rutile VO2 (P42/mnm), -1.5% uniaxial strain along [001] by GGA-PBEsol -> mean atomic volume 10 Å^3/atom; vs experimental value: unstrained VO2 (P42/mnm): volume 9.77 Å³/atom (diffraction)
hexagonal Li₆CTe (#187) by r2SCAN meta-GGA -> mean atomic volume 15 Å^3/atom
w-BN (#186) by rev-vdW-DF2 -> mean atomic volume 6 Å^3/atom; vs experimental value: BN (F-43m): volume 5.91 Å³/atom (diffraction)
ilmenite SnCdO₃, -1.5% axial strain in the [0001] direction by PET-OMat-S (machine-learned potential) -> mean atomic volume 14 Å^3/atom
FeNbO4 (F222) by GGA-PBEsol -> mean atomic volume 12 Å^3/atom; vs experimental value: FeNbO4 (P2/c): volume 10.82 Å³/atom (diffraction)
Si2N2O (Cmc21), at 4 GPa by PET-OMAD-S (machine-learned potential) -> mean atomic volume 12 Å^3/atom; vs experimental value: Si2N2O (Cmc21) at ambient pressure: volume 11.81 Å³/atom (diffraction)
Zr2CoCu (Pm), -1.5% uniaxial strain along [001] by GGA-PBEsol -> mean atomic volume 16 Å^3/atom
monoclinic Ni₂Co₂GeSi₃ (#6), +1% axial strain in the [001] direction by MACE-MPA-0 (machine-learned potential) -> mean atomic volume 12 Å^3/atom